[SevenNet-l3i5 (machine-learned potential)] PtPd₆Cu (Fm3̄m): mean atomic volume = 15 A^3/atom
[LDA] Ni₂Te (Cmcm) (remark: without LO-TO splitting): ω_max(Γ) = 286 cm-1
[SCAN+rVV10] BiSb3S6 (Cm): enthalpy of formation = -0.3 eV/atom
[PBEsol] ordered K₂Se₀.₅Te₀.₅ (R3̄m): electron effective mass = 0.30 m_e
[HSE06] Nb₂V₃Fe (R3̄m) (remark: without LO-TO splitting): ω_max(Γ) = 426 cm-1
[HSE06] zircon scandium vanadate, at 6 GPa: calculated electronic band gap = 4.2 eV; vs experiment: ScVO4 (I41/amd) at ambient pressure: optical gap = 3.49 eV (77 K, lowest band of the luminescence excitation spectrum)
[SevenNet-0 (machine-learned potential)] Sr₃PbO₄ (Amm2) (remark: without LO-TO splitting): ω_max(Γ) = 281 cm-1
[r2SCAN] Y4Si3GeO14 (Pm): a = 5.075 angstrom, lattice constant b = 8.106 angstrom, length of lattice vector c = 7.398 angstrom, density ρ = 4.252 g/cm³, mean NN distance = 1.747 angstrom, lattice angle β of the conventional cell = 109.1 °
[LDA] Li2PbGeS4 (I-42m), +2.4% uniaxial strain along [001]: mean atomic volume = 20 A^3/atom
[MACE-MPA-0 (machine-learned potential)] Ta₂Ti₂GeSi (P4mm), on the lattice of Zr2Ti2GeSi: frequency of the lowest Γ-point optical mode (negative values denote imaginary frequencies) = 46.69 cm-1
[PBEsol] SnGe2 (Pnnm) (remark: without LO-TO splitting): ω_max(Γ) = 211 cm-1
[TM] Rb₂LuGaBr₅Cl (P1) (remark: doubtful: it includes the strain energy of another functional's geometry): alloy formation enthalpy from the R3̄ parent compounds Rb₂LuGaBr₆ and Rb₂LuGaCl₆ = -3.201 meV atom⁻¹
[LDA] In₂GaSb₃ (I4̄m2): enthalpy of formation = -0.1 eV/atom
[r2SCAN+SOC] Nb3Rh (Pm-3n), -0.75% biaxial strain in the (001) plane: mean atomic volume = 17 A^3/atom; vs experiment: unstrained Nb3Rh (Pm-3n): volume = 16.73 Å³/atom (diffraction)
[r2SCAN] ordered Ga₀.₅Al₀.₅As (P2₁/m) (remark: without LO-TO splitting): ω_max(Γ) = 361 cm-1
[r2SCAN] FeGaSi (F4̄3m) (remark: doubtful: a missing or small moment may come from starting with too little spin, or none; without LO-TO splitting): ω_max(Γ) = 287 cm-1
[SevenNet-0 (machine-learned potential)] Ti3Rh2Pd (P4/mmm): enthalpy of formation = -0.7 eV/atom
[r2SCAN] GaBNSb (P3m1), +1.2% biaxial strain in the (0001) plane: basal-plane resistivity due to electron-phonon scattering at 300 K = 37.71 micro-ohm cm, phonon contribution to the c-axis resistivity at 300 K = 86.35 micro-ohm cm, λ = 0.332, average distance an electron travels between collisions at 300 K = 10.42 nm
[rev-vdW-DF2] germanium monosulfide (GeS) (Cmc2₁), on the lattice of SnS: mean NN distance = 2.410 angstrom, average nearest-neighbor distance at the 3-coordinate Ge site = 2.523 angstrom
[rMS-RPBEl] CaCdSn (P6₃mc), on the lattice of SrCdSn: N(E) within ~0.2 eV of EF = 0.140 states/eV per atom
[HISS] WPt2Ni (I4/mmm): incompressibility = 327 GPa
[PBEsol] RbIrF6 (R-3m): maximum local spin moment = 0.992 μB
[HSE06] TaMo₂Mn (Immm) (remark: without LO-TO splitting): ω_max(Γ) = 289 cm-1
[PET-MAD-S 1.6 (machine-learned potential)] Ba₂Al₃InSe₄Te₄ (Pm): polycrystalline shear modulus in the Voigt-Reuss-Hill approximation = 13.21 GPa, E_Hill = 33.69 GPa, highest Γ-point phonon frequency of the simulation cell = 395.4 cm-1, alloy formation enthalpy from the Cccm parent compounds BaAl₂Se₂Te₂ and BaIn₂Se₂Te₂ = 5.710 meV atom⁻¹, isotropic Poisson ratio (VRH) = 0.275, polycrystalline longitudinal sound velocity = 3.048 km/s
[PBEsol] CdAlAsSe (R3m) (remark: without LO-TO splitting): ω_max(Γ) = 339 cm-1
[PBEsol] Ag₂HfWO₆ (R3̄), on the lattice of Na2HfWO6: static k value = 108
[PBEsol] In₃P₂Sb (I4̄m2): enthalpy of formation = -0.1 eV/atom
[HSE06+D3(BJ)] Ca₂PbBr₆ (C2/m), +2.4% biaxial strain in the (001) plane: calculated electronic band gap = 4.2 eV
[rMS-RPBEl] BaYB₂O₆ (R3̄): calculated electronic band gap = 0.0 eV
[HSE06] CsRbHCl (R3m): calculated smallest valence-to-conduction band gap at the same k-point = 4.506 eV
[HSE06] Ca₄Cd (I4/m): frequency of the lowest Γ-point optical mode (negative values denote imaginary frequencies) = 79.94 cm-1
[PBEsol] Mg₃SSe₂ (P3m1): static k value = 7